DFT results

When Fe3Co3Si2 in R3m (+0.5% biaxial strain in the (0001) plane) is calculated with DFT-LDA, the magnetic moment per atom is 1.21 Bohr magnetons per atom. In the lab, unstrained Fe1.5Co1.5Si (alloy, Fm-3m) shows a saturation moment per atom of 1.405 μB (1.8 K, SQUID magnetometry). We ran r2SCAN meta-GGA on YNi₃B₄O₁₂ in R32, No. 155 and found that its magnetic moment per atom is 0.15 Bohr magnetons per atom. When EuLuCuS₃ in Cmcm, No. 63 is calculated with PBE+U, the magnetic moment per atom is 1.17 Bohr magnetons per atom. When NaVS2 in R3m is calculated with DFT (PBE), the magnetic moment per atom is 0.50 Bohr magnetons per atom. When CeTi2Ga2Sb in P4mm (at 0.5 GPa) is calculated with DFT (PBE), the magnetic moment per atom is 0.15 Bohr magnetons per atom. When MnGeN₂ in P3m1, No. 156 is calculated with DFT-LDA (remark: not the ground state), the magnetic moment per atom is 0.54 Bohr magnetons per atom. When L21 Ni₂MnSn is calculated with DFT (PBE), the magnetic moment per atom is 1.02 Bohr magnetons per atom. As measured, Ni2MnSn (Fm-3m) has a saturation moment per atom of 1 μB (L2_1 Heusler, 3 K, SQUID M(H) extrapolated from 7 T). We ran DFT (PBEsol) on CrTaS4 in Cmmm and found that its magnetic moment per atom is 0.44 Bohr magnetons per atom. When Co5Pd3Si2Ge2 in Pmm2 (at 4.5 GPa) is calculated with RPBE, the magnetic moment per atom is 0.14 Bohr magnetons per atom. When MnCoS₂ in R-3m, No. 166 (+1% uniaxial strain parallel to [0001]) is calculated with TPSS, the magnetic moment per atom is 1.40 Bohr magnetons per atom. When ScBi₂FeO₆ in C2/m, No. 12 is calculated with DFT (PBEsol), the magnetic moment per atom is 0.28 Bohr magnetons per atom. When Nb₂MoWFe₈ in P3m1, No. 156 is calculated with DFT (PBEsol) (remark: doubtful), the magnetic moment per atom is 0.25 Bohr magnetons per atom. When Mn₂OS in P2₁/m, No. 11 is calculated with mBJ, the magnetic moment per atom is 0.00 Bohr magnetons per atom. We ran PBE+U on Eu₂ZnGa₆Pb₄ in I4/mmm, No. 139 and found that its magnetic moment per atom is 1.09 Bohr magnetons per atom. When Y2MnFeO6 in P-6m2 (at 4 GPa) is calculated with r2SCAN meta-GGA (remark: not the ground state), the magnetic moment per atom is 0.89 Bohr magnetons per atom. When FeCo₃ in Cmmm, No. 65 (+2.25% uniaxial strain parallel to [001]) is calculated with DFT (PBEsol), the magnetic moment per atom is 1.83 Bohr magnetons per atom.